Within PET-OMat-S (machine-learned potential), BaLa2Zn2 (space group Cmmm, orthorhombic) is found to have a compression modulus of 13 GPa.
tungsten diboride (WB2) (space group Pmmn, orthorhombic) was studied in DFT (PBEsol), where its compression modulus equals 324 GPa. Measurements on WB2 (P63/mmc) find a bulk modulus of 349 GPa (powder, ultrasonic).
Within r2SCAN meta-GGA, strontium metatantalate (SrTa2O6) (space group P-31m, trigonal) is found to have a compression modulus of 105 GPa.
PtNiAl2 (space group Fm-3m, cubic) was studied in GAM, where its compression modulus equals 165 GPa.
Within PET-MAD-S 1.6 (machine-learned potential), CsRbSbF5 (space group Amm2, orthorhombic) is found to have a compression modulus of 23 GPa.
Ga2B2AsSb3 (space group R3m, rhombohedral) was studied in MACE-MPA-0 (machine-learned potential), where its compression modulus equals 66 GPa.
Al6NP5 (space group P3m1, trigonal) was studied in DFT (PBEsol), where its compression modulus equals 94 GPa.
Within PET-OMAD-S (machine-learned potential), B5N3P2 (space group Imm2, orthorhombic) is found to have a compression modulus of 247 GPa.
Within SOGGA, Rb2CaMgBi2 (space group P-4m2) is found to have a compression modulus of 19 GPa.
TaCu (space group Pnma, orthorhombic) was studied in DFT (PBEsol), where its compression modulus equals 200 GPa.
Within PET-OMat-S (machine-learned potential), Al3BP3Sb (space group Amm2, orthorhombic) is found to have a compression modulus of 82 GPa.
Within DFT (PBEsol), ScInTe2 (space group P6_3/mmc, hexagonal) is found to have a compression modulus of 37 GPa.